Task: estimate the MS2 result for Sn2P2Se6 in P21/c.
Answer: cell volume per atom 26.1 Å³/atom
In the lab, it shows a volume of 25.25 Å³/atom (diffraction).

Task: estimate the DFT-r2SCAN result for monoclinic aluminum molybdate.
Answer: cell volume per atom 15.0 Å³/atom

Task: estimate the DFT-r2SCAN result for penroseite (nickel diselenide).
Answer: cell volume per atom 18.3 Å³/atom
In the lab, NiSe2 (Pa-3) shows a volume of 17.65 Å³/atom (diffraction).

Task: estimate the DFT-PBEsol result for TmAu2 in I4/mmm.
Answer: cell volume per atom 19.5 Å³/atom
Experiment gives TmAu2 (I4/mmm) a volume of 19.69 Å³/atom (diffraction).

Task: estimate the vdW-DF2 result for NbBr5 (niobium pentabromide) in P-1.
Answer: cell volume per atom 34.1 Å³/atom
When it is measured, the volume is 30.28 Å³/atom (215 K, diffraction).

Task: estimate the B3LYP result for V6O13 (hexavanadium tridecaoxide) in C2/m.
Answer: cell volume per atom 11.7 Å³/atom
In the lab, it shows a volume of 11.49 Å³/atom (diffraction).

Task: estimate the rVV10 result for Nb (niobium) in Im-3m.
Answer: cell volume per atom 18.6 Å³/atom
In the lab, Nb (Im-3m) shows a volume of 18.56 Å³/atom (diffraction).

Task: estimate the DFT-PBE result for La3LuSe6 in Pnnm.
Answer: cell volume per atom 27.6 Å³/atom
When it is measured, the volume is 26.68 Å³/atom (193 K, diffraction).

Task: estimate the HSEsol result for HfRh3 in Pm-3m.
Answer: cell volume per atom 14.5 Å³/atom
In the lab, HfRh3 (Pm-3m) shows a volume of 14.96 Å³/atom (diffraction).

Task: estimate the vdW-DF2 result for wurtzite ZnO in P63mc.
Answer: cell volume per atom 13.0 Å³/atom
In the lab, it shows a volume of 11.90 Å³/atom (293 K, diffraction).

Task: estimate the r2SCAN+D3 result for eta-AuSn4 in Ccce.
Answer: cell volume per atom 25.0 Å³/atom
Experimentally, AuSn4 (Aea2) has a volume of 24.84 Å³/atom (diffraction).

Q: What does DFT-PBE give for Ni3Sn-type lanthanum trialuminide in P63/mmc?
A: The cell volume per atom is 22.4 Å³/atom.

Q: What does optB86b-vdW give for BiTeI (bismuth telluroiodide) in P3m1?
A: The cell volume per atom is 38.1 Å³/atom.

Q: What does optB88-vdW give for BaB6 (barium hexaboride) in Pm-3m?
A: The cell volume per atom is 11.1 Å³/atom.
When BaB6 (Pm-3m) is measured, the volume is 11.11 Å³/atom (diffraction).

Task: estimate the optB86b-vdW result for hetaerolite (zinc manganite).
Answer: cell volume per atom 10.8 Å³/atom
Measurements on it find a volume of 10.80 Å³/atom (diffraction).

Task: estimate the vdW-DF3-opt2 result for low-temperature argyrodite Ag8SnSe6 (remark: it relaxed far from the starting structure).
Answer: cell volume per atom 22.8 Å³/atom
Experiment gives it a volume of 22.80 Å³/atom (diffraction).